formula	space group	case	experiment	theory	remark	result
trigonal TaWSSe3	P3m1	neutral missing tungsten atom (v_W), simulation box of 24 atoms	-	PBE+D3(BJ)	-	average nearest-neighbor outward relaxation at the defect site 0.022 Å; maximum host-atom displacement Δr_max 0.119 Å
MoWS4	P-6m2	neutral Mo-on-S antisite (next to 3 Mo), under -1% of biaxial strain in the (0001) plane, 24-atom cell	-	rev-vdW-DF2	doubtful	cell spin magnetic moment 2.001 Bohr magnetons; max. atomic spin moment m_s 1.659 Bohr magnetons
ε-tantalum nitride	P-62m	-	volume 11.34 Å³/atom (diffraction)	MACE-MPA-0 (machine-learned potential)	-	atomic volume 11.2 Å3/atom
Bi2O2ClBr	P21/m	sheet, 2 layers	-	PBE+D3(BJ)	-	VBM depth below vacuum 7.23 eV
orthorhombic GaAl3Sb2As2	Amm2	neutral arsenic-on-aluminum antisite (As_Al) (site 2 of 2), 32-atom cell, μ_i = μ_i(pure element)	-	PBE	doubtful: it includes the strain energy of another functional's geometry	energy of formation 1.81 eV
tetragonal BaIn4Si3	P4/mmm	germanium atom occupying a silicon lattice site (Ge_Si) (8-fold site), 16.7% Ge substitution	-	PBE	-	cell parameter a 4.738 Å; unit-cell edge length c 9.510 Å; mean dopant–neighbour distance over the 8 closest atoms 3.004 Å; relative change in mean atomic volume 1.121 %
lead selenide	-	isolated sheet	-	r²SCAN	-	VBM depth below vacuum 4.63 eV
tetragonal Ga2AlP3	I-4m2	(1 0 0) slab, 5.8 Å thick film	-	PBE+D3	doubtful: it includes the strain energy of another functional's geometry	surface energy γ 1.04 J m-2
rhombohedral In2GaAlO6	R3	zinc atom occupying an aluminum lattice site (Zn_Al), 1 in every 4 substituted	-	LDA	doubtful: it includes the strain energy of another functional's geometry	substitutional energy 6.11 eV
hexagonal diiron phosphide	P-62m	neutral missing phosphorus atom (v_P) (site 2 of 2), simulation box of 27 atoms	-	WC	-	electronic DOS in a window of about ±0.4 eV centered on the Fermi energy 0.958 states/eV per atom; spin polarization near E_F -25.37 %; cell spin magnetic moment 27.66 Bohr magnetons; max. atomic spin moment m_s 2.232 Bohr magnetons
trigonal RuCoNi	P3m1	(11-20) slab, 3.8 Å thick film	-	vdW-DF-cx	doubtful: it includes the strain energy of another functional's geometry	surface energy γ 3.25 J m-2
SnBiSbTe4	R3m	-	-	PBE+rVV10L	-	atomic volume 33.3 Å3/atom
RuIr	P4/mmm	-	-	PET-OMAD-S (machine-learned potential)	-	incompressibility 345 GPa
In4Al4P4SbAs3	Cm	-	-	B3LYP	doubtful: it includes the strain energy of another functional's geometry	energy relative to the composition-weighted average of InAlPAs and InAlPSb in their Pm forms -2.932 meV/atom
monoclinic ZrGeSi4N8	C2/m	neutral zirconium-on-germanium antisite (Zr_Ge), simulation box of 56 atoms	-	HSE06@PBE	-	calculated maximum bandgap in the neighbourhood of the Fermi energy 2.639 eV; calculated HOMO-LUMO energy gap ΔE_HL 2.639 eV
orthorhombic Al3PN2	Cmc21	-	-	PBE	-	G_VRH 79.59 GPa; isotropic Young's modulus in the Voigt–Reuss–Hill (VRH) scheme 201.8 GPa